Simulation summary

We ran rSCAN on TiHfSi2 in Pmm2 (on the lattice of TiTaSi2) and found that its density of states within about 0.2 eV of the Fermi level is 0.513 states/eV per atom and its mean Fermi velocity is 4.368 10⁵ m/s.

When HfZrO₄ in P4/mmm, #123 is calculated with r²SCAN (remark: without LO-TO splitting), the top optical phonon is 700 cm⁻¹.

When Zr₃Ti₄N₇ in C2/m, #12 (+1.6% uniaxial deformation along [001], cell otherwise fixed) is calculated with GGA-PBEsol, the density of states within about 0.4 eV of the Fermi level is 0.408 states/eV per atom, the energy relative to the unstrained cell is 4.329 meV/atom and the uniaxial stress, positive in tension is 8.037 GPa.

When WSiC₂ in P3m1, #156 is calculated with rVV10, the density of states within about 0.2 eV of the Fermi level is 0.394 states/eV per atom.

We ran GGA-PBEsol on CrFe₂Al in Fm-3m, #225 and found that its density of states within about 0.2 eV of the Fermi level is 1.031 states/eV per atom, its mean Fermi velocity is 1.254 10⁵ m/s, its spin polarisation near the Fermi level is 81.95 % and its largest spin moment on one atom is 0.897 μB.

When Fe2CoPd in R3m is calculated with EAM (force field), the shear modulus (Hill average) is 48.36 GPa, the Young's modulus (Hill average) is 130.8 GPa, the elastic constant C11 is 240.1 GPa, the elastic constant C12 is 114.4 GPa, the elastic constant C13 is 89.70 GPa and the elastic constant C33 is 257.1 GPa.

When VGe₂Sb in R3m, #160 ((0001) in-plane biaxial strain of +3.6%) is calculated with GGA-PBEsol, the lattice constant a is 3.767 Å, the lattice constant c is 19.61 Å, the density is 6.573 g/cm³, the mean distance to the nearest neighbour is 2.604 Å, the shortest distance from V to its first shell of neighbours is 2.551 Å and the longest distance from V to its first shell of neighbours is 2.732 Å.

We ran r²SCAN on Ti₄VCN₄ in Immm, #71 ((001) biaxial strain, ε∥ = +1.6%, ε⊥ = 0) and found that its mean distance to the nearest neighbour is 2.123 Å, its shortest distance from N to its first shell of neighbours is 2.124 Å and its longest distance from N to its first shell of neighbours is 2.169 Å.

We ran GW (G₀W₀@PBE) on NaCl-type BaTe and found that its computed smallest direct gap is 3.111 eV.

We ran HSE on Sr₂BiTaO₆ in Pmm2, #25 and found that its computed smallest direct gap is 3.132 eV.

When rhombohedral KNbO₃ is calculated with GGA-PBE, the lowest optical phonon at the zone centre (negative if imaginary) is 173.7 cm⁻¹.

We ran LDA on WTi₃O₈ in C2/m, #12 ((010) in-plane biaxial strain of +1.5%) and found that its net moment is 0.0 μB per atom.

We ran PBEsol+D3(BJ) on rhombohedral AgSbTe₂ (remark: doubtful: it includes the strain energy of another functional's geometry) and found that its energy of formation is 0.0 eV per atom. In experiments on AgSbTe2 (Fm-3m), the formation enthalpy is -44.5 kJ/mol (298 K, EMF).

When 1T-VTe2 in P-3m1 (+3% uniaxial strain along [0001]) is calculated with PBE+D3(BJ), the volume is 24 Å³ per atom. Experiment gives unstrained VTe2 (C2/m) a volume of 24.47 Å³/atom (diffraction).

When Zr₃NbNi₂ in Fd-3m, #227 is calculated with GGA-PBE, the lattice constant a is 12.00 Å.

We ran LDA on SbNbBi₂I₂ in P-6m2, #187 and found that its volume is 28 Å³ per atom.

We ran PBE0 on AgP₂ in P2₁/c, #14 (shear strain of +3% between the [001] and [010] directions) and found that its computed band gap is 2.0 eV.

We ran GGA-PBE on SrCaFe₂O₆ in P4/mmm, #123 ((100) in-plane biaxial strain of +3%) and found that its volume is 12 Å³ per atom.

We ran AM05 on CaH12O6I2 in P321 (remark: doubtful) and found that its hole mass (harmonic mean over directions) is 0.922 m_e.

When In2Al2As2SbP in P1 (P1 order with 67% unlike pairs) is calculated with GGA-PBE (remark: doubtful), the hole mass (harmonic mean over directions) is 0.123 m_e.

We ran r²SCAN on Ba₂TiZrO₆ in P4/mmm, #123 and found that its density is 6.130 g/cm³, its mean distance to the nearest neighbour is 2.187 Å, its lattice constant a is 5.785 Å, its lattice constant c is 4.127 Å and its mean distance from the Zr site to its 6 nearest neighbours is 2.095 Å.

We ran GFN1-xTB (tight binding) on In₄PAs₂Sb in Amm2, #38 (ε_[010] = +0.8%, uniaxial) and found that its volume is 29 Å³ per atom.

We ran GGA-PBEsol on HfZr₂Ti₃N₆ in Cm, #8 ((001) in-plane biaxial strain of +1.5%) and found that its density of states within about 0.4 eV of the Fermi level is 0.379 states/eV per atom, its energy relative to the unstrained cell is 8.520 meV/atom and its mean in-plane stress, positive in tension is 8.557 GPa.

We ran GLLB-SC on Cd₂SSe in P3m1, #156 (ε_[11-20] = +1%, uniaxial) and found that its computed band gap is 1.7 eV.

When Ca₃BaO in Pm-3m, #221 is calculated with revPBE+D3(BJ) (remark: without LO-TO splitting), the top optical phonon is 218 cm⁻¹.

When ScInN2 in R-3m is calculated with GGA-PBE, the hole mass (harmonic mean over directions) is 0.421 m_e, the shear modulus (Hill average) is 110.9 GPa, the Young's modulus (Hill average) is 275.8 GPa, the elastic constant C11 is 352.8 GPa and the elastic constant C12 is 102.5 GPa.

We ran r²SCAN on B2 RuSi (shear strain of +2.4% between the [001] and [110] directions) and found that its lowest optical phonon at the zone centre (negative if imaginary) is 205.2 cm⁻¹.

When NaLaZr₂O₆ in Imm2, #44 (shear strain of +3.6% between the [010] and [001] directions) is calculated with revPBE, the computed band gap is 3.6 eV.

We ran WC on FeB in Pnma and found that its net moment is 0.6 μB per atom. Experimentally, FeB (Pnma) has a saturation moment per atom of 0.55 μB (beta-FeB type, 4 K, magnetometry).

When InGaAlP₃ in P3m1, #156 is calculated with PBEsol+D3, the energy of formation is -0.4 eV per atom.

When SnSi₂Ge₃ in Imm2, #44 ((001) in-plane biaxial strain of +1.2%) is calculated with GW (G₀W₀@PBE), the computed smallest direct gap is 1.080 eV.

When SbFeO₃ in R3m, #160 is calculated with GGA-PBE, the net moment is 0.0 μB per atom.